Calculated properties

LDA predicts that C16 Zr₂Ni (I4/mcm) has a bulk modulus of 139 GPa. Measurements on it find a bulk modulus of 119 GPa (CuAl2 type (C16), extrapolated to 0 K).
PBEsol gives eulytite (Bi₄Si₃O₁₂) a bulk modulus of 65 GPa.
HSE06+D3 gives SmScO3 (Pnma) a bulk modulus of 187 GPa.
PBE gives perovskite KMgF₃ (Pm-3m) a bulk modulus of 66 GPa. When KMgF3 (Pm-3m) is measured, the bulk modulus is 75.6 GPa (cubic perovskite, 298 K, adiabatic, from single-crystal elastic constants, ultrasonic pulse).
PBEsol predicts that B2 TiNi has a bulk modulus of 177 GPa. In the lab, TiNi (Pm-3m) shows a bulk modulus of 140 GPa (B2).
rev-vdW-DF2 predicts that tetragonal ZrSiS (P4/nmm) has a bulk modulus of 134 GPa. Experiment gives it a bulk modulus of 141 GPa (tetragonal PbFCl-type, high-pressure synchrotron XRD).
PBE gives L12 NbRh₃ a bulk modulus of 253 GPa.
optB86b-vdW predicts that rock-salt HfC (Fm-3m) has a bulk modulus of 249 GPa. Experiment gives it a bulk modulus of 241 GPa (298 K).
r²SCANh gives Yb2Ti2O7 (Fd-3m) a bulk modulus of 214 GPa. Measurements on it find a bulk modulus of 219 GPa (high-pressure X-ray diffraction).
optB86b-vdW predicts that α-Ti has a bulk modulus of 117 GPa. Experimentally, Ti (P63/mmc) has a bulk modulus of 106.4 GPa (300 K, isothermal).
r2SCAN gives body-centered cubic K a bulk modulus of 4 GPa. In the lab, K (Im-3m) shows a bulk modulus of 3.2 GPa (experimental value quoted from Kittel's table).
PET-OMat, Reuss's bound at 300 K, on a structure that the potential relaxed and DFT didn't predicts that rutile NiF₂ (P4₂/mnm) has a bulk modulus of 102 GPa. When it is measured, the bulk modulus is 119 GPa.
vdW-DF3-opt2 gives bcc Mo a bulk modulus of 273 GPa. In the lab, it shows a bulk modulus of 273 GPa (bcc, 298 K).
r²SCANh, Reuss's bound, as under hydrostatic pressure predicts that smithsonite (ZnCO₃) has a bulk modulus of 133 GPa. Experiment gives it a bulk modulus of 124 GPa (compression equation of state).
HSE06 gives monoclinic NaCrSi₂O₆ (C2/c) a bulk modulus of 133 GPa. Experimentally, NaCrSi2O6 (C2/c) has a bulk modulus of 134 GPa (with a fitted pressure derivative of 2.0, by high-pressure x-ray diffraction, on a single crystal).
HSEsol gives corundum-type V₂O₃ a bulk modulus of 240 GPa. Experiment gives it a bulk modulus of 171 GPa (karelianite, isothermal, pressure derivative assumed 4, high-pressure XRD).
optB88-vdW gives LiCaAlF₆ (LiCAF) a bulk modulus of 72 GPa.
PBEsol predicts that cubic BaTiO3 (Pm-3m) has a bulk modulus of 180 GPa. Measurements on it find a bulk modulus of 200 GPa (cubic perovskite).
rev-vdW-DF2, Reuss's bound, as under hydrostatic pressure predicts that rhombohedral K₂Mg(CO₃)₂ (R-3m) has a bulk modulus of 53 GPa. As measured, K2Mg(CO3)2 (R-3m) has a bulk modulus of 57 GPa (single crystal, synchrotron single-crystal XRD in a diamond-anvil cell).
PBE+D3 gives hexagonal YbAgGe (ytterbium silver germanide) (P-62m) a bulk modulus of 77 GPa.
vdW-DF3-opt2 predicts that Ge-I has a bulk modulus of 62 GPa. Measurements on Ge (Fd-3m) find a bulk modulus of 75 GPa (4-coordinated).
rev-vdW-DF2 predicts that ScF3 (Pm-3m) has a bulk modulus of 93 GPa. Experimentally, it has a bulk modulus of 61 GPa (290 K, neutron powder diffraction).
PBEsol, Reuss's bound at 300 K, on the crystal relaxed again in that predicts that YBCO (Ba2YCu3O7) has a bulk modulus of 114 GPa. Experimentally, it has a bulk modulus of 70.8 GPa (295 K, bulk YBCO with microcracks).
rVV10, Reuss's bound, as under hydrostatic pressure predicts that paraelectric SbSI (Pnma) has a bulk modulus of 21 GPa.